| Compound | Symmetry | Case | measured | Theory | Volume per atom [Å3/atom] |
|---|---|---|---|---|---|
| NiGe (nickel germanide) | Pmmn | - | NiGe (Pnma): volume 13.40 Å³/atom (diffraction) | r²SCAN | 13.0 |
| SiGe | Amm2 | - | - | revTPSS | 21.1 |
| Hg4Se3Te | R3m | -2.4% biaxial strain in the (11-20) plane | - | GGA-PBEsol | 29.5 |
| Ga3BNP3 | Cm | - | - | HSE | 15.8 |
| BaHfS3 | R-3c | - | - | vdW-DF-C09 | 24.1 |
| CaIrGaAl intermetallic | R3m | - | - | optB88-vdW | 20.9 |
| N3Cl | Cmc2_1 | - | - | DFT-LDA | 14.5 |
| FePd3 intermetallic | I4/mmm | - | - | SevenNet-l3i5 (machine-learned potential) | 14.7 |
| Ac2SeSBr2 | P-4m2 | +0.5% biaxial strain in the (001) plane | - | PET-OMat-S (machine-learned potential) | 33.8 |
| Li4K4Te3Se | Pm | - | - | GGA-PBEsol | 26.8 |
| In2SnS | I-42d | +1.5% uniaxial strain along [110] | - | GGA-PBEsol | 30.7 |
| ordered Ga0.5Al0.5N | P-4m2 | -0.8% biaxial strain in the (001) plane | - | HSE | 10.8 |